{"formula": "C9H9ClO3", "sg": "P21", "case": "at 2 GPa", "xc": "HSE06+D3(BJ)", "computed smallest direct gap [eV]": 4.189, "hole effective mass (harmonic mean over directions) [m0]": 1.930}
{"formula": "TaMoCo3Ni3", "sg": "Amm2, #38", "xc": "LDA", "remark": "doubtful: it includes the strain energy of another functional's geometry", "enthalpy of formation [eV/atom]": -0.26}
{"formula": "MnGe", "sg": "P6/mmm", "case": "spins ferromagnetic", "xc": "PBEsol", "enthalpy of formation [eV/atom]": -0.17}
{"formula": "Bi2STeH2", "sg": "P-3m1, #164", "xc": "MS1", "DOS within ~0.2 eV of EF [states/eV per atom]": 0.088}
{"formula": "Sc2TaMn2", "sg": "Cmmm, #65", "xc": "PBEsol+DMFT", "computed band gap [eV]": 0.00}
{"formula": "BiAs3Se6", "sg": "P21/m, #11", "xc": "GW (G0W0 from r²SCAN)", "computed band gap [eV]": 0.94}
{"formula": "CrAu4", "sg": "I4/m, #87", "xc": "LDA", "computed band gap [eV]": 0.00}
{"formula": "Ti6Al2O", "sg": "P-3m1, #164", "case": "under an applied pressure of 6 GPa", "xc": "LDA", "atomic volume [Å³/atom]": 13.7}
{"formula": "BiCoO3", "sg": "R3m, #160", "xc": "PBEsol", "magnetic moment [μB per atom]": 0.28}
{"formula": "Ca2PbI6", "sg": "P-31m, #162", "xc": "LDA", "enthalpy of formation [eV/atom]": -1.65}
{"formula": "C2H7N3S2", "sg": "P-1, #2", "xc": "rVV10", "bulk modulus [GPa]": 24}
{"formula": "rhombohedral LaCuO3", "case": "-3% strain along the [0001] axis, no transverse cell relaxation", "xc": "revTPSS", "DOS within ~0.2 eV of EF [states/eV per atom]": 0.256}
{"formula": "C24H20Si", "sg": "P-421c, #114", "xc": "r²SCAN+D3(BJ)-ATM", "atomic volume [Å³/atom]": 9.6, "measured": "volume 10.29 Å³/atom (293 K, diffraction)"}
{"formula": "NpPd2Si2", "sg": "I4/mmm, #139", "case": "(110) biaxial strain, ε = +1.2%", "xc": "HSE06", "remark": "not the ground state", "magnetic moment [μB per atom]": 0.85}
{"formula": "Mg3La4Ag", "sg": "P4/mmm", "xc": "PET-MAD-S 1.6 (machine-learned potential)", "elastic stiffness constant C44 [GPa]": 20.34, "Poisson's ratio (Voigt–Reuss–Hill average)": 0.385}
{"formula": "CHF3", "sg": "P63", "case": "at 3 GPa", "xc": "SCAN", "electron effective mass [m0]": 3.95}
{"formula": "Ca4Au2Se", "sg": "P21/m, #11", "xc": "r2SCAN", "Se-site bond length averaged over the 4 nearest neighbours [Å]": 2.809}
{"formula": "LiNiO6I", "sg": "P312, #149", "xc": "HSE06", "atomic volume [Å³/atom]": 10.9}
{"formula": "ZnAuSb", "sg": "P63mc, #186", "case": "(0001) biaxial strain, ε = -1.5%", "xc": "r2SCAN", "computed band gap [eV]": 0.00}
{"formula": "K3Na2AuO2Te", "sg": "P-4m2, #115", "xc": "r2SCAN", "atomic volume [Å³/atom]": 26.8}
{"formula": "UCo4In", "sg": "F-43m", "xc": "PET-OMat-S (machine-learned potential)", "remark": "without LO-TO splitting", "highest optical phonon frequency at Γ [cm⁻¹]": 305}
{"formula": "Hf4MnCu", "sg": "P4/mmm, #123", "case": "+0.5% uniaxial deformation along [100]", "xc": "PBEsol+DMFT", "maximum dynamically screened moment of a d shell in the paramagnetic state [μ_B]": 0.877, "largest instantaneous d-shell moment m_inst [μ_B]": 1.996, "mass enhancement factor": 1.420}
{"formula": "HgMg2S2Se", "sg": "R3m, #160", "xc": "HSE06", "crystal density [g/cm³]": 4.366, "mean nearest-neighbor separation [Å]": 2.505, "a-axis lattice constant [Å]": 4.139, "c-axis lattice parameter [Å]": 30.18, "Mg-site bond length averaged over the 4 nearest neighbours [Å]": 2.495}
{"formula": "NbPt2Se4Te2", "sg": "Cm, #8", "xc": "r²SCAN+rVV10", "atomic volume [Å³/atom]": 23.8}
{"formula": "Ba4Co2AuZn", "sg": "P-6m2, #187", "xc": "PBEsol+DMFT", "computed band gap [eV]": 0.00}
{"formula": "YCu2O4", "sg": "I41/a", "case": "+3% biaxial strain in the (001) plane", "xc": "PBEsol", "atomic volume [Å³/atom]": 11.2}
{"formula": "In6WO12", "sg": "R-3", "case": "-1.5% biaxial strain in the (11-20) plane", "xc": "HSE06", "computed band gap [eV]": 3.83}
{"formula": "ordered In0.75Ga0.25As", "sg": "Amm2, #38", "case": "(001) biaxial strain, ε = +1.5%", "xc": "PBEsol", "energy difference ΔE with respect to the unstrained lattice [meV atom⁻¹]": 3.533, "avg. in-plane stress (+ = tension) [GPa]": 1.351}
{"formula": "ScRhH6", "sg": "R-3m, #166", "xc": "PBEsol", "enthalpy of formation [eV/atom]": -0.32}
{"formula": "KLiAgF6", "sg": "P-31c", "xc": "LDA", "remark": "doubtful: the average over energy may be far from the value at the Fermi level itself, and can even change the other way", "DOS within ~0.4 eV of EF [states/eV per atom]": 0.606}
{"formula": "Sr2Ca3Pt2", "sg": "C2/m, #12", "xc": "r2SCAN", "a-axis lattice constant [Å]": 12.86, "unit-cell edge length b [Å]": 4.212, "c-axis lattice parameter [Å]": 8.893, "crystal density [g/cm³]": 5.183, "mean nearest-neighbor separation [Å]": 3.016, "conventional unit-cell parameter β [°]": 114.2}
{"formula": "rock-salt SiC", "sg": "Fm-3m", "xc": "r2SCAN", "atomic volume [Å³/atom]": 8.2, "measured": "SiC (27-layer polytype, R3m): volume 10.34 Å³/atom (diffraction)"}